Simulation summary

Task: estimate the PET-MAD-S 1.6 (machine-learned potential) result for AlGaNP (P1, no. 1).
Answer: lowest Γ-point phonon frequency excluding acoustic modes (imaginary reported as negative) 118.9 1/cm

Measurements on Sn3PO4F3 (R3) find a size of the birefringence of 0.027 (at 546 nm, polarizing microscope with Berek compensator).
Task: estimate the DFT (PBEsol) result for Sn3PO4F3 (R3).
Answer: lowest Γ-point phonon frequency excluding acoustic modes (imaginary reported as negative) 63.87 1/cm, ⟨ε∞⟩ 3.676, n_avg (long-wavelength limit, mean over directions) 1.917 and signed birefringence (nε − nω) 0.000

Q: What does hybrid DFT (HSE06) give for Rb2VMnF6 (Fm-3m, no. 225)?
A: The lowest Γ-point phonon frequency excluding acoustic modes (imaginary reported as negative) is 91.83 1/cm.

Task: estimate the DFT (r2SCAN) result for hexagonal CrSi2 (+1.5% uniaxial strain parallel to [11-20]).
Answer: lowest Γ-point phonon frequency excluding acoustic modes (imaginary reported as negative) 207.4 1/cm

Task: estimate the PET-OMat-S (machine-learned potential) result for RbK3Na2As2 (P3m1, no. 156) (-3% uniaxial strain parallel to [11-20]).
Answer: lowest Γ-point phonon frequency excluding acoustic modes (imaginary reported as negative) 46.99 1/cm

Task: estimate the DFT (r2SCAN) result for AlTaO4 (F-43m, no. 216) (lattice fixed to that of GaTaO4).
Answer: lowest Γ-point phonon frequency excluding acoustic modes (imaginary reported as negative) 139.2 1/cm, ⟨ε∞⟩ 2.138, n_avg (long-wavelength limit, mean over directions) 1.462 and signed birefringence (nε − nω) 0.000

Task: estimate the SevenNet-l3i5 (machine-learned potential) result for YAg4Al (F-43m, no. 216).
Answer: lowest Γ-point phonon frequency excluding acoustic modes (imaginary reported as negative) -40.82 1/cm

Task: estimate the DFT (PBEsol) result for Pb2SiGe2 (Cm).
Answer: lowest Γ-point phonon frequency excluding acoustic modes (imaginary reported as negative) 10.27 1/cm

Q: What does DFT (r2SCAN) give for Pb3MgSe2Te2 (R3m) (+2% biaxial strain in the (10-10) plane, other dimensions held)?
A: The lowest Γ-point phonon frequency excluding acoustic modes (imaginary reported as negative) is 29.12 1/cm.

Q: What does r2SCAN+D3(BJ) give for Bi4S3SeTe2 (R3m, no. 160)?
A: The lowest Γ-point phonon frequency excluding acoustic modes (imaginary reported as negative) is 15.95 1/cm.

Task: estimate the DFT (r2SCAN) result for Ga3AlN3As (Pm, no. 6) (-1.2% biaxial strain parallel to (001)).
Answer: lowest Γ-point phonon frequency excluding acoustic modes (imaginary reported as negative) 65.55 1/cm

Task: estimate the hybrid DFT (HSE06) result for Ti3C2N (P-3m1, no. 164) (+2.4% uniaxial strain parallel to [1-100]).
Answer: lowest Γ-point phonon frequency excluding acoustic modes (imaginary reported as negative) 178.9 1/cm

Experiment gives SnS2 (P-3m1) a thermal conductivity of 3.45 W/(m K) (nanostructure, 16 nm, in the basal plane, 295 K, microfabricated thermoelectric measurement platform).
Q: What does rev-vdW-DF2 give for 2H-SnS2 (P-3m1, no. 164) (sheared by +2.25% between the [1-100] and [0001] axes)?
A: The lowest Γ-point phonon frequency excluding acoustic modes (imaginary reported as negative) is 192.0 1/cm, the direction-averaged lattice contribution to the thermal conductivity at 300 K is 9.388 W/(m·K), the lattice contribution to the thermal conductivity normal to the c axis at 300 K is 13.05 W/(m·K) and the mean κ_lat of the monoisotopic crystal at T = 300 K is 9.569 W/(m·K).

Task: estimate the DFT (PBEsol) result for Ba4Se3Te (I4/mmm) (+1% uniaxial strain along [110]).
Answer: lowest Γ-point phonon frequency excluding acoustic modes (imaginary reported as negative) 46.21 1/cm, ⟨ε∞⟩ 5.694 and n_avg (long-wavelength limit, mean over directions) 2.386

Q: What does DFT (PBEsol) give for MgPb3SnTe5 (R3m, no. 160)?
A: The lowest Γ-point phonon frequency excluding acoustic modes (imaginary reported as negative) is 33.47 1/cm.

Task: estimate the DFT (r2SCAN) result for quartz (SiO2) (P3_221, no. 154) (sheared by +4.5% between the [1-100] and [0001] axes).
Answer: lowest Γ-point phonon frequency excluding acoustic modes (imaginary reported as negative) 125.6 1/cm